| compound | symmetry | case | theory | remark | result | experimental value |
|---|---|---|---|---|---|---|
| Li₂CaZrAs₄ | #99 | +1.5% (110) biaxial strain | LAK | - | volume 20.0 Å³/atom | - |
| RuRhCo2Al4 | I4/mmm | +1.5% biaxial strain in the (001) plane, other dimensions held | optB88-vdW | - | density of states within about 0.2 eV of the Fermi level 0.300 states/eV per atom | - |
| Ti₃Ga₇ | #12 | - | MACE-MPA-0 (machine-learned potential) | - | volume 15.7 Å³/atom | - |
| Ga4NP2As | Pmm2 | - | HSE06 hybrid DFT | doubtful | computed smallest direct gap 0.426 eV | - |
| SrIrRhO₆ | #162 | - | TASK | - | density of states within about 0.4 eV of the Fermi level 0.564 states/eV per atom; spin polarisation near the Fermi level 6.01 %; largest spin moment on one atom 0.657 μB | - |
| NbNi3 | Pmmn | - | r²SCAN-L | - | formation energy -0.29 eV/atom | formation enthalpy = -127.2 kJ/mol (powder, calorimetry) |
| delafossite CuAlO2 | R-3m | - | LAK | - | hole mass (harmonic mean over directions) 2.805 m_e | hole mass = 0.6 m_e (delafossite 3R, single crystal, in the basal plane, 300 K, ARPES) |
| NaFe2Sb2 | I4/mmm | - | PET-OMat-S (machine-learned potential) | - | shear modulus (Hill average) 10.64 GPa; Young's modulus (Hill average) 28.74 GPa; elastic constant C11 40.68 GPa; elastic constant C12 38.28 GPa; elastic constant C13 16.13 GPa; elastic constant C33 65.26 GPa | - |
| AgAlS2 | P3m1 | +1% uniaxial strain along [11-20], other dimensions held | HSE06 hybrid DFT | - | mean distance to the nearest neighbour 2.411 Å; shortest distance from S to its first shell of neighbours 2.377 Å; longest distance from S to its first shell of neighbours 2.749 Å | - |
| Sr₂SnP₂ | #71 | - | r2SCAN meta-GGA | - | volume 25.8 Å³/atom | - |
| Cd₅S₃Te₂ | #44 | +1.5% (010) biaxial strain | HSE06 hybrid DFT | - | volume 29.6 Å³/atom | - |
| VNiGa | #194 | - | PET-OMat-S (machine-learned potential) | - | formation energy -0.29 eV/atom | - |
| AuCu₂GaS₄ | #121 | +2% (001) biaxial strain | r2SCAN meta-GGA | doubtful: two programs disagree under PBEsol | shortest distance from Ga to its first shell of neighbours 2.288 Å; longest distance from Ga to its first shell of neighbours 2.288 Å | - |
| Pd₄CuIn | #216 | fixed Ni₄CuIn cell | r2SCAN meta-GGA | - | density of states within about 0.2 eV of the Fermi level 0.370 states/eV per atom | - |
| Li₂ZnSi | #216 | - | rSCAN | - | volume 13.6 Å³/atom | Li2ZnSi (P-3m1): volume = 16.06 Å³/atom (diffraction) |
| Sc₆LuGaO | #216 | - | HSE06 hybrid DFT | doubtful: it includes the strain energy of another functional's geometry | formation energy -0.74 eV/atom | - |